Simulation summary

According to DFT-LDA, LiAgIn₂Te₄ (space group I4̄, No. 82) has a bulk modulus of 38 GPa. According to GGA-PBEsol, In3P2Sb (space group Imm2) has a bulk modulus of 57 GPa. Experiment gives Na2O (Fm-3m) a bulk modulus of 55.6 GPa (synchrotron powder X-ray diffraction in a diamond anvil cell). At the GGA-PBE level, antifluorite Na₂O shows a bulk modulus of 45 GPa. At the r²SCAN level, ZrHf3N4 (space group Pm-3m) shows a bulk modulus of 278 GPa. At the GGA-PBEsol level, L12 AgPt₃ shows a bulk modulus of 241 GPa. At the GGA-PBEsol level, BeZn2S2Se (space group P3m1) shows a bulk modulus of 77 GPa. As measured, unstrained CdS (hexagonal, P63mc) has a bulk modulus of 59 GPa (polycrystal, 293 K). According to GGA-PBEsol, zinc-blende CdS (space group F-43m) (+1% biaxial strain in the (111) plane) has a bulk modulus of 58 GPa. According to PET-OMAD-S (machine-learned potential), SrB6 (space group Pm-3m) has a bulk modulus of 132 GPa. At the PET-OMat-S (machine-learned potential) level, HfWC (space group P3m1) shows a bulk modulus of 219 GPa. At the PET-OMat-S (machine-learned potential) level, ordered Li₂Se₀.₇₅S₀.₂₅ (space group Pm3̄m, No. 221) shows a bulk modulus of 33 GPa. According to GGA-PBEsol, ZrPd2 (space group I4/mmm) has a bulk modulus of 171 GPa. At the GGA-PBEsol level, delafossite CuInO₂ (under 1.5 GPa) shows a bulk modulus of 142 GPa.